Compound & Space group & lab value & Functional & Result \\
\hline
Hg4CdO5 & P1 & - & HSE06+D3 & calculated minimum direct band gap 2.43 eV; density ρ 10.66 g/cm³; decomposition energy (negative if stable) 12 meV atom⁻¹ \\
TlReO4 & P4/nbm & TlReO4 (phase not stated): density = 6.89 g/cm³ & r2SCAN & density ρ 6.80 g/cm³; decomposition energy (negative if stable) 28 meV atom⁻¹; cohesion energy 5.13 eV/atom \\
CsMnAu4 & P-6m2 & - & r2SCAN & average volume per atom 24 Å3/atom \\
elpasolite Cs2NaScF6 & Fm-3m & - & r2SCAN+rVV10 & average volume per atom 17 Å3/atom \\
Sr2Cu2CoO2Se2 & I4/mmm & - & r2SCAN & net magnetization 0.0 μ_B/atom \\
Ba2MnTiO6 & Fm-3m & - & r2SCAN+U & average volume per atom 12 Å3/atom \\
Fe5SiB2 & I4/mcm & - & PBE & average volume per atom 10 Å3/atom \\
NiTi2Te4 & C2/m & - & PBE & incompressibility 63 GPa \\
K9Mn2As2F7 & I4/mmm & - & r2SCAN & net magnetization 0.0 μ_B/atom \\
FeNiAs4 & P2/m & - & r2SCAN & maximum on-site magnetic moment 0.98 μB; saturation magnetic polarisation Js 0.00 T; abs((N_↑ − N_↓)/(N_↑ + N_↓)) at EF 0.0 %; energy of the lowest non-ferromagnetic order relative to the ferromagnetic state -6 meV per magnetic atom \\
Ti6FeSb2 & Fm-3m & - & PBE & net magnetization 0.0 μ_B/atom \\
LiMgPdGe & F-43m & - & PBE & density ρ 5.67 g/cm³; decomposition energy (negative if stable) -18 meV atom⁻¹; cohesion energy 3.17 eV/atom; N(EF) 0.30 per eV per atom \\
AuTeCl & P2_1/m & - & HSE06 & calculated minimum direct band gap 1.80 eV \\
CaCuGe2O6 & C2/c & - & r2SCAN & calculated minimum direct band gap 1.10 eV \\
Li3Hg & Pm-3m & Li3Hg (Fm-3m): volume = 17.65 Å³/atom (diffraction) & r2SCAN & average volume per atom 18 Å3/atom \\
RbLiCrO4 & P31c & RbLiCrO4 (P63): volume = 16.89 Å³/atom (diffraction) & r2SCAN+rVV10 & average volume per atom 16 Å3/atom \\
ZrNiB2 & Pnma & - & r2SCAN & density ρ 6.83 g/cm³; decomposition energy (negative if stable) 74 meV atom⁻¹; cohesion energy 6.44 eV/atom; N(EF) 0.46 per eV per atom \\
TiZn3Ga2 & P4/mmm & - & r2SCAN & heat of formation -0.3 eV/atom \\
CaTcO3 & Pnma & - & r2SCAN & μ_0M of the weak FM component 12.4 mT \\
LaY2GaO6 & P2_1 & - & r2SCAN & density ρ 6.16 g/cm³; decomposition energy (negative if stable) 102 meV atom⁻¹; cohesion energy 6.53 eV/atom \\
PtBr4 & Fdd2 & - & HSE06+D3 & average volume per atom 25 Å3/atom \\
Sr2TeCl2 & P-3m1 & - & r2SCAN & density ρ 3.85 g/cm³; decomposition energy (negative if stable) 10 meV atom⁻¹; cohesion energy 4.21 eV/atom \\
GeH4 & I4/mmm & - & r2SCAN+D4 & net magnetization 0.0 μ_B/atom \\
Ta4C2N & R-3m & - & r2SCAN & average volume per atom 12 Å3/atom \\
Na2AuBi & Cmcm & - & r2SCAN & density ρ 7.02 g/cm³; decomposition energy (negative if stable) -34 meV atom⁻¹; cohesion energy 2.42 eV/atom \\
EuIr2Si2 & P4/nmm & EuIr2Si2 (I4/mmm): band gap = 0 eV (a metal, no gap) & r2SCAN & calculated electronic band gap 0.0 eV \\
Li2SrTa2O7 & I4/mmm & band gap = 3.9 eV (powder, diffuse reflectance) & HSE06 & calculated electronic band gap 3.7 eV \\
FeNi3Al2 & P-3m1 & - & r2SCAN & rigidity modulus 48 GPa; tensile modulus 133 GPa \\
EuPO3 & P312 & - & HSE06 & calculated minimum direct band gap 3.18 eV \\
AcMnGe & P6_3/mmc & - & r2SCAN & heat of formation -0.5 eV/atom \\
ScCo2RuB2 & Cmmm & - & PBE & calculated electronic band gap 0.0 eV \\
BaNiC2 & I-4m2 & - & r2SCAN+rVV10 & heat of formation -0.1 eV/atom \\